crystal; space group; system; theory; remark; highest zone-center phonon [cm⁻¹]; experiment
CdSbO₂F; P2₁/m; (100) biaxial strain, ε = +1%; rVV10; without LO-TO splitting; 609; -
wurtzite MgSe; P63mc; -; r2SCAN; without LO-TO splitting; 300; -
Li₂MgC₂O₆; R3̄m; -; MACE-MPA-0 (machine-learned potential); without LO-TO splitting; 1413; -
MgIn₂SnAs₄; I4̄2m; at a pressure of 1 GPa; MACE-MPA-0+D3(BJ) (machine-learned potential); without LO-TO splitting; 315; -
SrZrGe₂O₇; C2; -; SevenNet-l3i5 (machine-learned potential); without LO-TO splitting; 818; -
Y₂GeO₅; Cmc2₁; fixed Bi₂GeO₅ cell; r2SCAN; without LO-TO splitting; 799; -
ScCu₂In; Fm3̄m; fixed GdCu₂In cell; PET-OMat-S (machine-learned potential); without LO-TO splitting; 176; -
RbAg3Se2; P-3m1; -; PET-MAD-S 1.6 (machine-learned potential); without LO-TO splitting; 252; -
KNa₂BiBr₆; R3; (0001) biaxial strain, ε = +0.8%; PBEsol; without LO-TO splitting; 162; -
ZrNH; F-43m; -; PBEsol+U; without LO-TO splitting; 1140; -
SrAg; R3̄m; -; PET-MAD-S 1.6 (machine-learned potential); without LO-TO splitting; 159; -
SrAgF4; I4/mcm; -; r2SCAN; without LO-TO splitting; 431; -
B₃N₂P; I4̄m2; -; GFN1-xTB (tight binding); without LO-TO splitting; 989; -
CaCu₂Se₂; P3̄m1; -; LDA; without LO-TO splitting; 225; -
ZrNbV₄; F4̄3m; -; r2SCAN; without LO-TO splitting; 286; -
Hg₂Mg₄SeTe₅; P3m1; -0.8% strain applied along the [112̄0] axis; PBEsol; without LO-TO splitting; 294; -
Au₃VTe₄; P4̄3m; -; PBEsol; without LO-TO splitting; 241; -
NiCuAl2; Cm; -; SevenNet-0 (machine-learned potential); without LO-TO splitting; 321; -
MnCo3; Pm-3m; -; PET-OMat-S (machine-learned potential); without LO-TO splitting; 266; -
Li2O; Fm-3m; +4.5% uniaxial strain along [001]; r2SCAN+D4; without LO-TO splitting; 552; unstrained Li2O (antifluorite, Fm-3m): highest zone-centre phonon = 520 cm⁻¹ (powder, Raman spectroscopy)
Ag₂CdSiTe₄; I4̄2m; -; r2SCAN; without LO-TO splitting; 346; -
B₂PAs; P4̄m2; +1.5% [100]/[001] shear strain; PBEsol; without LO-TO splitting; 765; -
CaO4Br2; Ccce; -; PBEsol+D3(BJ); "doubtful: it relaxed to a cell whose proportions differ from the given one's by over 8%; without LO-TO splitting"; 696; -
ordered Ga₀.₆₂₅Al₀.₃₇₅Te₀.₁₂₅Se₀.₈₇₅; P3m1; ε_biax = -2.25% in the (0001) plane, all other strains zero; r2SCAN+D3(BJ); without LO-TO splitting; 471; -